Formula; Symmetry; Case; Functional; Remark; Result; measured
double perovskite Ba2GdSbO6; -; -; PBE; -; "crystal density 6.87 g cm⁻³; energy relative to the most stable decomposition products -88 meV atom⁻¹; cohesive energy (E_coh) 5.51 eV per atom"; density = 7.054 g/cm³
YPt2Sn; P63/mmc; -; PBE; -; volume 21 Å³/atom; -
SrFe2As2; I4/mmm; -; PBE; -; "max. atomic moment 1.86 μ_B; magnetization 0.00 T; abs(P(EF)) 0.0 %; FM stabilisation energy against the most favourable competing order -63 meV per magnetic atom"; ordered moment = 0.94 μB (for Fe)
AlRuCl7; P-1; -; r2SCAN+rVV10; -; formation energy from the elements -1.2 eV per atom; -
NiCoF6; R-3; element: Li; r2SCAN+U; -; "mean binding energy of lithium in the interstices 6.02 eV per atom; average open-circuit voltage (OCV) for Li insertion 6.02 V; volumetric strain ΔV/V0 due to filling with Li 13.8 %; inserted Li per f.u. 1; decomposition energy after filling with lithium (negative if stable) 35 meV atom⁻¹"; -
HfAsPS2; R3m; -; r2SCAN+rVV10; -; formation energy from the elements -1.0 eV per atom; -
LiU3O8; Amm2; -; r2SCAN; -; bulk elastic modulus 171 GPa; -
Ca2MnOsO6; P2_1/c; -; r2SCAN+U; -; theoretical energy band gap 0.3 eV; -
MnS·H2O; Pmmn; -; r2SCAN+rVV10; -; volume 12 Å³/atom; -
LiAu2Cl3; C222_1; -; an optimally tuned hybrid with spin-orbit coupling; -; theoretical energy band gap 4.6 eV; -
TiOCl; Pmmn; -; r2SCAN+rVV10; -; theoretical minimum vertical gap between the valence and conduction bands 0.33 eV; band gap = 2.0 eV (orthorhombic FeOCl type, optical spectroscopy)
TlLuSe2; R-3m; -; HSEsol; -; formation energy from the elements -1.5 eV per atom; -
NaGaSi2O6; P-4; -; r2SCAN; -; "crystal density 2.81 g cm⁻³; energy relative to the most stable decomposition products 81 meV atom⁻¹; cohesive energy (E_coh) 5.64 eV per atom"; -
La2CuZn5; Amm2; -; PBE; -; "G 22 GPa; E 58 GPa"; -
Pr2S3F; P2/m; -; r2SCAN; 4f moments left out; net spin moment 0.0 Bohr magnetons per atom; -
NaNi2GeO6; P1; -; r2SCAN+rVV10; -; theoretical energy band gap 0.6 eV; -
Nb2FeC; P6_3/mmc; -; PBE; -; volume 14 Å³/atom; -
LiNdO2; I-4m2; -; r2SCAN; 4f levels left out; theoretical energy band gap 2.1 eV; -
CsMnCl2F; R3m; -; r2SCAN+rVV10; -; "crystal density 3.70 g cm⁻³; energy relative to the most stable decomposition products 44 meV atom⁻¹; cohesive energy (E_coh) 3.87 eV per atom"; -
TlMgBr3; R-3; -; r2SCAN+rVV10; -; formation energy from the elements -1.4 eV per atom; -
NbN; Pm-3m; -; r2SCAN; -; net spin moment 0.0 Bohr magnetons per atom; -
NaCaYF6; P-6; -; HSE06; -; theoretical energy band gap 9.9 eV; -
TiVO4; Cmc2_1; -; r2SCAN+rVV10; the magnetic order is undecided; net spin moment 0.2 Bohr magnetons per atom; -
Na2NiFeF7; Imma; -; r2SCAN+U; -; formation energy from the elements -2.7 eV per atom; -
CaSc2ZrO6; R3; -; HSE06; -; theoretical minimum vertical gap between the valence and conduction bands 6.30 eV; -
Ni(NH3)2I2; P2/m; -; r2SCAN+rVV10; -; net spin moment 0.0 Bohr magnetons per atom; -
rhodochrosite (MnCO3); -; -; r2SCAN+U; -; "crystal density 3.69 g cm⁻³; energy relative to the most stable decomposition products -165 meV atom⁻¹"; density = 3.7 g/cm³ (hexagonal, 298 K)
KCu6As3; Cm; -; r2SCAN; -; net spin moment 0.0 Bohr magnetons per atom; -
orthorhombic LiTiO(PO4); -; -; r2SCAN; -; volume 11 Å³/atom; volume = 10.67 Å³/atom (diffraction)
MnF3; Pnma; -; r2SCAN+U; -; volume 13 Å³/atom; MnF3 (C2/c): volume = 12.55 Å³/atom (diffraction)
La3ThO5N; Pm; -; HSE06; -; volume 16 Å³/atom; -
CeMn2Si2; I4/mmm; -; PBE; -; "max. atomic moment 1.82 μ_B; magnetization 0.00 T; abs(P(EF)) 0.0 %; FM stabilisation energy against the most favourable competing order -14 meV per magnetic atom"; -